[MACE-MPA-0 (machine-learned potential)] Ge4S7Se (space group #160): K0 = 60 GPa
[rVV10] W2SeTe3 (space group P-6m2), P3m1 order with 0% unlike pairs: K0 = 43 GPa
[GGA-PBE] CuAl3 (space group #65): K0 = 93 GPa
[MACE-MPA-0 (machine-learned potential)] Sr2HfZrO6 (space group #123): K0 = 160 GPa
[PW91] ZrAs (space group #225): K0 = 123 GPa
[PET-OMAD-S (machine-learned potential)] CaLaSn6 (space group P4/mmm): K0 = 54 GPa
[MACE-MPA-0 (machine-learned potential)] Sr2MgReO6 (space group #225): K0 = 126 GPa
[GGA-PBEsol] In3AlSb2As2 (space group #5): K0 = 51 GPa
[PET-OMat-S (machine-learned potential)] AlCo6P4 (space group #187): K0 = 206 GPa
[MACE-MPA-0 (machine-learned potential)] SnZnSe2 (space group #166): K0 = 57 GPa
[SevenNet-l3i5 (machine-learned potential)] HfZr (space group #166): K0 = 102 GPa
[SevenNet-0 (machine-learned potential)] Zn4SnSiO8 (space group #12): K0 = 156 GPa
[GGA-PBEsol] NaO3Cl (space group #11): K0 = 25 GPa [expt.: NaO3Cl (cubic, P213): bulk modulus 25.58 GPa (298 K, adiabatic, from single-crystal constants, ultrasonic pulse)]
[GGA-PBE] ScAlO3 (space group #161): K0 = 178 GPa [expt.: ScAlO3 (Pnma): bulk modulus 218 GPa (isothermal equation of state from diffraction to 5.2 GPa)]
[PBE+D3(BJ)] Li2O (space group Fm-3m): K0 = 92 GPa [expt.: bulk modulus 82 GPa (300 K, from elastic constants by inelastic neutron scattering)]
[PET-OMat-S (machine-learned potential)] Al2PAs (space group #156): K0 = 74 GPa
[PET-OMAD-S+D3(BJ) (machine-learned potential)] SnSi7C8 (space group #160): K0 = 205 GPa
[MACE-MPA-0 (machine-learned potential)] La2MnSiO6 (space group P4/mmm): K0 = 159 GPa
[PET-MAD-S 1.6 (machine-learned potential)] TaNbC2 (space group C2/m), C2/m order: K0 = 240 GPa
[PET-OMAD-S+D3(BJ) (machine-learned potential)] BiInSe2Te (space group #160): K0 = 49 GPa
[GGA-PBE] InAl3N2P2 (space group #6): K0 = 110 GPa
[PET-OMAD-S+D3(BJ) (machine-learned potential)] Ca3P4 (space group #43): K0 = 60 GPa
[PBE+D3(BJ)] NbTiS4 (space group #187): K0 = 54 GPa
[GGA-PBE] ZnTe (space group #216): K0 = 44 GPa [expt.: bulk modulus 51 GPa]